{"formula": "Al2Ga2In3As7", "sg": "I-4m2, #119", "case": "Al_{Ga}[0], supercell size: 28 atoms", "xc": "r²SCAN", "computed widest band gap in the vicinity of the Fermi level [eV]": 0.888, "computed energy of the lowest unoccupied state relative to the highest occupied state [eV]": 0.888}
{"formula": "BiK3O4", "sg": "P-1, #2", "case": "O_{i}[0], supercell size: 32 atoms", "xc": "r²SCAN", "computed widest band gap in the vicinity of the Fermi level [eV]": 1.479, "computed energy of the lowest unoccupied state relative to the highest occupied state [eV]": 1.479}
{"formula": "In7P5Sb2", "sg": "P1, #1", "xc": "r2SCAN+rVV10+SOC", "computed widest band gap in the vicinity of the Fermi level [eV]": 0.223, "computed energy of the lowest unoccupied state relative to the highest occupied state [eV]": 0.223}
{"formula": "ordered Cd0.4Zn0.6S0.6Se0.4", "sg": "R3m, #160", "case": "Al_{Cd} (next to 4 S), 25% Al doping", "xc": "r2SCAN+D3(BJ)", "remark": "doubtful", "computed widest band gap in the vicinity of the Fermi level [eV]": 0.705}
{"formula": "AgRbSe3", "sg": "C2/c, #15", "case": "Cl_{Se} (4-fold site), 1-in-18 replacement", "xc": "HSE06", "computed widest band gap in the vicinity of the Fermi level [eV]": 1.263, "computed energy of the lowest unoccupied state relative to the highest occupied state [eV]": 0.000}
{"formula": "Fr2NaInBr6", "sg": "Fm-3m", "xc": "HSE06", "computed widest band gap in the vicinity of the Fermi level [eV]": 3.059, "computed energy of the lowest unoccupied state relative to the highest occupied state [eV]": 3.059}
{"formula": "Cu2SiS3", "sg": "Cmc21, #36", "case": "Bi_{Si}, 1-in-6 replacement", "xc": "mTASK", "computed widest band gap in the vicinity of the Fermi level [eV]": 1.962, "computed energy of the lowest unoccupied state relative to the highest occupied state [eV]": 0.000, "experiment": "undoped Cu2SiS3 (Cc): band gap = 2.56 eV (powder)"}
{"formula": "RuSi7Ge8", "sg": "Cm", "case": "close pair", "xc": "B1WC", "computed widest band gap in the vicinity of the Fermi level [eV]": 0.509, "computed energy of the lowest unoccupied state relative to the highest occupied state [eV]": 0.509}